Computed values

Measurements on Mn3Si (Fm-3m) find an ordered moment of 1.72 μB (for Mn, the larger of two Mn sites' moments, at a low temperature, by neutron diffraction, on a single crystal). D03 Mn3Si was studied in DFT (LDA) (remark: doubtful: the cell isn't fully relaxed), where its electronic DOS in a window of about ±0.2 eV centered on the Fermi energy equals 1.211 states/eV per atom, its Fermi-surface average of v_F equals 1.748 10⁵ m/s, its spin polarization near the Fermi level equals 44.71 % and its maximum atom-resolved spin moment equals 1.537 Bohr magnetons. cobalt copper silicide (Co2CuSi2) (R3m) was studied in DFT (LDA) (remark: doubtful: the average over energy may be far from the value at the Fermi level itself, and can even change the other way), where its electronic DOS in a window of about ±0.2 eV centered on the Fermi energy equals 0.562 states/eV per atom. Within mBEEF, intermetallic Co3Pd (P-6m2) (same cell size and shape as Co3Ni) is found to have an electronic DOS in a window of about ±0.2 eV centered on the Fermi energy of 0.684 states/eV per atom, a Fermi-surface average of v_F of 4.092 10⁵ m/s, a spin polarization near the Fermi level of -59.57 % and a maximum atom-resolved spin moment of 1.797 Bohr magnetons. MgZnLa2In2 (Immm) was studied in DFT-PBEsol, where its electronic DOS in a window of about ±0.2 eV centered on the Fermi energy equals 1.020 states/eV per atom, its G_H equals 23.69 GPa, its E_Hill equals 61.44 GPa, its isotropic Poisson ratio (VRH) equals 0.296, its longitudinal sound velocity v_l (polycrystalline) equals 3.623 km/s and its shear sound speed (polycrystalline) equals 1.948 km/s. copper platinum oxide (CuPtO3) (Cmmm) was studied in DFT-r2SCAN, where its electronic DOS in a window of about ±0.2 eV centered on the Fermi energy equals 0.512 states/eV per atom. Within HSE03+SOC, hafnium zirconium platinum antimonide (Hf3Zr3PtSb2) (P-62m) is found to have an electronic DOS in a window of about ±0.2 eV centered on the Fermi energy of 0.486 states/eV per atom. Within WC, intermetallic LaYAg3Zn (Cm) is found to have an electronic DOS in a window of about ±0.2 eV centered on the Fermi energy of 0.712 states/eV per atom. NbCo2Ir (Fm-3m) was studied in AM05+SOC, where its electronic DOS in a window of about ±0.2 eV centered on the Fermi energy equals 2.045 states/eV per atom, its maximum atom-resolved spin moment equals 1.027 Bohr magnetons and its maximum absolute local orbital moment equals 0.139 Bohr magnetons. Within DFT-PBEsol, Co2Ag2Cu3 (R3m) (at 6 GPa) is found to have an electronic DOS in a window of about ±0.2 eV centered on the Fermi energy of 0.769 states/eV per atom, a spin polarization near the Fermi level of -59.88 % and a maximum atom-resolved spin moment of 1.609 Bohr magnetons. Within DFT-PBEsol, gallium bismuth nitride (Ga4Bi3N) (Pm-3m) is found to have an electronic DOS in a window of about ±0.2 eV centered on the Fermi energy of 0.594 states/eV per atom, a G_H of 17.20 GPa, an E_Hill of 47.11 GPa, a second-order elastic constant C11 of 133.4 GPa, a second-order elastic constant C12 of 23.70 GPa and a second-order elastic constant C44 of 5.77 GPa. Within DFT-PBEsol, intermetallic YScAl6 (P4/mmm) (same cell size and shape as YScGa6) is found to have an electronic DOS in a window of about ±0.2 eV centered on the Fermi energy of 0.310 states/eV per atom. intermetallic YHg2Al2 (I4/mmm) (same cell size and shape as YAu2Al2) was studied in PBEsol+SOC, where its electronic DOS in a window of about ±0.2 eV centered on the Fermi energy equals 0.259 states/eV per atom.